First-principles data

When cubic gold nickel antimonide (AuNiSb) [F-43m, #216] is calculated with DFT-r2SCAN, the dimensionless electron–phonon coupling λel-ph is 0.480 and the electron mean free path (EMFP) at room temperature is 7.450 nm.

We ran optB86b-vdW on hexagonal La-Cu-Sn compound LaCu2Sn3 [P6/mmm, #191] and found that its volume per atom is 23 Å³ per atom.

We ran PET-OMat-S (machine-learned potential) on orthorhombic cobalt bismuth selenide (CoBiSe) [Pmn21, #31] and found that its lowest optical phonon frequency at Γ (imaginary shown as negative) is 76.59 1/cm.

When monoclinic Ca5SeS3Te [Cm, #8] (with the lattice vectors of Sr5SeS3Te) is calculated with DFT-PBEsol, the lowest optical phonon frequency at Γ (imaginary shown as negative) is 55.05 1/cm, the orientationally averaged electronic relative permittivity εr,∞ is 5.350 and the static refractive index n(0) averaged over directions is 2.313.

When hexagonal Zr-W-Ir compound ZrWIr6 [P-6m2, #187] is calculated with DFT-PBEsol, the E_f is -0.5 eV per atom.

When ZrInSn [Cmcm] is calculated with vdW-DF-C09 (remark: doubtful: it includes the strain energy of another functional's geometry), the E_f is -0.4 eV per atom.

When C5H3ClN2O2 [P1] is calculated with vdW-DF3-opt1, the volume per atom is 11 Å³ per atom. Experimentally, it has a volume of 11.50 Å³/atom (100 K, diffraction).

We ran HLE17 on tetragonal iron cadmium selenide (FeCd3Se4) [P-42m, #111] and found that its largest local spin magnetic moment μ_spin is 3.384 μB.

When monoclinic Sr2CAs2ClBr [Cm, #8] (uniaxial [010] strain of -0.5%) is calculated with DFT-r2SCAN, the lowest optical phonon frequency at Γ (imaginary shown as negative) is 38.07 1/cm.

We ran DFT-r2SCAN on Mg2Zn3S4Te [R3m] (+1.5% biaxial strain in the (0001) plane) (remark: without LO-TO splitting) and found that its maximum zone-center phonon frequency (no LO-TO splitting) is 396 1/cm.

We ran DFT-r2SCAN on chalcopyrite copper gallium sulfide (biaxial ε∥ = -1.5%, (001) plane) and found that its energy difference ΔE with respect to the unstrained lattice is 2.776 meV atom⁻¹ and its direction-averaged in-plane stress σip (positive for tension) is -1.625 GPa.

We ran DFT (LDA) on cubic magnesium zirconium nitride (MgZr3N) [Pm-3m, #221] and found that its bulk modulus K is 144 GPa.

When tetragonal Ga5PAs4 [I-4, #82] is calculated with HLE17, the CBM effective mass is 0.05 m_0.

We ran SOGGA on stannite copper cadmium tin selenide (biaxial ε∥ = -3.6%, (100) plane) and found that its energy difference ΔE with respect to the unstrained lattice is 11.97 meV atom⁻¹ and its direction-averaged in-plane stress σip (positive for tension) is -2.250 GPa.

We ran DFT-r2SCAN on orthorhombic Mn-Fe-Co-Sn compound MnFeCoSn [Pmmm, #47] and found that its net magnetic moment μ is 1.9 μ_B/atom. In experiments on MnFeCoSn (alloy, F-43m), the saturation moment per atom is 1.01 μB (SQUID magnetometry).

We ran SOGGA11 on rhombohedral IGZO [R3m, #160] (biaxial ε∥ = -1%, (10-10) plane) and found that its volume per atom is 12 Å³ per atom.

When ScInSnAl [Pmmm] is calculated with PET-MAD-S 1.6 (machine-learned potential), the G_VRH is 27.27 GPa, the E_VRH is 72.37 GPa, the isotropic Poisson ratio (VRH) is 0.327, the vL (polycrystal) is 4.187 km/s, the speed of sound (shear waves, polycrystal) is 2.123 km/s and the Debye characteristic temperature from elastic data is 257.0 K.

We ran DFT-PBEsol on orthorhombic Ta-W compound Ta7W [Cmmm, #65] and found that its bulk modulus K is 219 GPa.

When Cs2SnPbSb2 [Pm] is calculated with DFT-PBEsol, the volume per atom is 41 Å³ per atom.

When trigonal SnTaS3Te [P3m1, #156] is calculated with SCAN+rVV10, the volume per atom is 23 Å³ per atom.

We ran PET-MAD-S 1.6 (machine-learned potential) on cubic V-W compound V3W5 [Im-3m, #229] and found that its lowest optical phonon frequency at Γ (imaginary shown as negative) is 134.5 1/cm.

We ran DD-RSH-CAM on monoclinic Au2Ag2SeS [Pm, #6] and found that its calculated energy band gap is 2.1 eV.

We ran rev-vdW-DF2 on orthorhombic ruthenium diboride and found that its calculated energy band gap is 0.0 eV. In the lab, it shows a band gap of 0 eV (a metal, no gap).

When Na2PbSnCl6 [R3] is calculated with DFT-r2SCAN, the static k value is 17.

We ran PET-OMat-S (machine-learned potential) on rhombohedral cadmium zinc selenide (Cd3Zn4Se7) [R3, #146] (remark: without LO-TO splitting) and found that its maximum zone-center phonon frequency (no LO-TO splitting) is 200 1/cm.

We ran DFT-HSE06 on Ge4RuP4 [P1] (+1.5% biaxial strain in the (001) plane) and found that its lowest optical phonon frequency at Γ (imaginary shown as negative) is 138.8 1/cm.

When orthorhombic Al4NP3 [Amm2, #38] (biaxial ε∥ = +1.5%, (001) plane) is calculated with GFN1-xTB (tight binding), the volume per atom is 20 Å³ per atom.

When TaGeSb [P4/nmm] is calculated with DFT-PBEsol, the C33 is 291.3 GPa, the C44 is 89.80 GPa, the ħω_p (directional average) is 2.532 eV, the Drude plasma frequency for light polarized in the basal plane is 2.655 eV, the c-axis Drude plasma frequency is 2.266 eV and the bulk resistivity × MFP, directional mean is 31.69 10⁻¹⁶ Ω m².

We ran EAM (force field) on orthorhombic Pt-Ag-Ti-Cu compound Pt4AgTi4Cu [Pmm2, #25] and found that its G_VRH is 38.75 GPa, its E_VRH is 106.9 GPa, its maximum phonon frequency at Γ (simulation cell) is 264.1 1/cm, its isotropic Poisson ratio (VRH) is 0.380, its vL (polycrystal) is 4.076 km/s and its speed of sound (shear waves, polycrystal) is 1.795 km/s.

When triclinic Hg4Pb2Se3S3 [P1, #1] (biaxial ε∥ = +2%, (001) plane) is calculated with evGW0@r²SCAN, the calculated direct gap Eg,dir is 2.199 eV.

When B1 aluminum nitride (biaxial ε∥ = +0.5%, (001) plane) is calculated with DFT-PBEsol, the energy difference ΔE with respect to the unstrained lattice is 0.608 meV atom⁻¹ and the direction-averaged in-plane stress σip (positive for tension) is 2.402 GPa.

When cubic Pd-Li-In compound PdLiIn2 [Fm-3m, #225] is calculated with DFT (LDA), the density of electronic states g(E) within roughly 0.2 eV on either side of the Fermi level is 0.249 states/eV per atom and the mean Fermi velocity ⟨vF⟩ is 10.72 10⁵ m/s.